Calculated properties

Crystal; Symmetry; System; lab value; Functional; Remark; Result
BaSr2Ti3O9; P4/mmm; neutral O interstitial, 30-atom cell; -; PBEsol+U; doubtful: the cell's symmetry or starting geometry may have kept it from a lower structure; largest local magnetic moment (spin contribution) 1.125 Bohr magnetons
(010) GaAl2P2As surface; Imm2, orthorhombic; slab thickness = 5.9 Å; -; PBEsol; -; conduction band minimum below the vacuum level 5.17 eV
niobium vanadium molybdenum oxide NbV2MoO6; R3, rhombohedral; -; -; PBEsol; doubtful; magnetic moment per atom 0.28 μB per atom
(10-10) wurtzite ZnS surface; P6_3mc, hexagonal; slab thickness = 9.8 Å; ZnS (phase not stated): ionisation energy = 7.5 eV; PBE0@PBE; -; valence band maximum below the vacuum level 7.17 eV
fluorite-type CoSi2; Fm-3m; (111) surface, 18.6 Å film; CoSi2 (Fm-3m): work function = 4.55 eV (polycrystal); PBE; -; electron work function 5.09 eV
(100) MnP-type PtSi surface; -; slab thickness = 11.2 Å; PtSi (Pnma): work function = 4.97 eV; optB88-vdW; -; electron work function 5.17 eV
CaMgSi; Pnma; -; volume = 22.93 Å³/atom (296 K, diffraction); PBEsol; -; average volume per atom 22.3 Å³/atom
LiGaS2; P3m1; -; -; PBE; doubtful: it includes the strain energy of another functional's geometry; formation enthalpy -0.91 eV per atom